Calculated properties

Crystal  Symmetry  System  Method  Remark  Energy of formation [eV per atom]  expt.
ScAlTe3  Imm2, no. 44  superlattice, 1/1 stacking  WC  doubtful: it includes the strain energy of another functional's geometry  -0.58  -
Hf2OsIn3  P63/mmc  -  optB88-vdW  doubtful: it includes the strain energy of another functional's geometry  0.09  -
PbMgSnSe3  P3m1  -  DFT-r2SCAN  doubtful: it includes the strain energy of another functional's geometry  -0.80  -
ScAu  Pmma, no. 51  -  DFT-PBEsol  -  -0.83  ScAu (Pm-3m): formation enthalpy = -152 kJ/mol
LaCuAu2  Cmcm, no. 63  -  DFT-r2SCAN  -  -0.55  -
cubic Laves phase LaAl2  Fd-3m  -  DFT-r2SCAN  -  -0.55  formation enthalpy = -151 kJ/mol (cubic, 298 K)
AgAu6In  P-6m2  -  PET-MAD-S 1.6 (machine-learned potential)  -  -0.08  -
Mg2C  Fm-3m  -  DFT-HSE06  -  0.21  -
TiCoRhSi  Cmmm  2 + 2 superlattice  PET-OMat-S (machine-learned potential)  -  -0.74  -
Ca4Cu3Ag3Ga2  R-3m, no. 166  superlattice, 1/1 stacking  PET-OMat-S (machine-learned potential)  -  -0.28  -
delafossite silver aluminate  R-3m, no. 166  -  RPA@r2SCAN  -  -2.21  -
Sc2RuCu  Fm-3m, no. 225  -  PET-OMat-S (machine-learned potential)  -  -0.45  -